Computed values

When Pt<sub>6</sub>Ge<sub>2</sub>Si (P-62m, hexagonal) is calculated with PBE, the DOS near E<sub>F</sub> (about ±0.2 eV) is 0.222 states/eV per atom.

We ran r2SCAN on ZrFe<sub>6</sub>Ge<sub>6</sub> (P6/mmm, hexagonal) (-2.4% (11-20) biaxial strain) and found that its V/N is 13.5 A^3/atom. In experiments on unstrained ZrFe6Ge6 (P6/mmm), the volume is 13.59 Å³/atom (diffraction).

When Pb<sub>2</sub>AlNbO<sub>6</sub> (P4/mmm, tetragonal) is calculated with HSE06@PBE, the calculated direct band gap is 2.279 eV.

We ran PBE+U on EuZnGa<sub>3</sub> (Pm-3m, cubic) and found that its formation enthalpy is -0.29 eV atom⁻¹.

When TaGe (P63/mmc) is calculated with PBE, the lowest optical phonon frequency at Γ (imaginary shown as negative) is 95.72 cm⁻¹.

When TiMoN<sub>2</sub> (P-6m2, hexagonal) (-2% (10-10) biaxial strain) is calculated with PBEsol, the calculated bandgap energy is 0.00 eV.

When MoSbF (P-6m2, hexagonal) (cell parameters taken from MoAsF) is calculated with LDA, the magnetization M is 0.14 Bohr magnetons per atom.

When GaAl<sub>2</sub>BN<sub>4</sub> (Pm, monoclinic) is calculated with PET-OMAD-S (machine-learned potential), the formation enthalpy is -1.04 eV atom⁻¹.

We ran LDA on Heusler MgNi<sub>2</sub>Sn and found that its single-crystal elastic constant C44 is 97.63 GPa, its Poisson's ratio from the Hill-averaged bulk and shear moduli is 0.321, its polycrystalline longitudinal sound velocity is 5.340 km/s, its v<sub>t</sub> (polycrystal) is 2.743 km/s and its Debye temperature from elastic constants is 381.9 K.

When MnFeAl2 (P4/mmm) is calculated with PET-OMat-S (machine-learned potential) (remark: without LO-TO splitting), the top zone-centre optical mode is 388 cm⁻¹.

We ran PBE on CoNi<sub>3</sub>Ge<sub>2</sub>Si<sub>2</sub> (Pm, monoclinic) (-0.8% (010) biaxial strain) and found that its d<sub>max</sub> from Si to its first coordination shell is 2.796 Å and its ε<sub>zz</sub> (z normal to the (010) plane) is 1.288 %.

When SnGeSiN<sub>4</sub> (Pm, monoclinic) (+2% (001) biaxial strain) is calculated with HSE06@PBE, the calculated bandgap energy is 2.68 eV.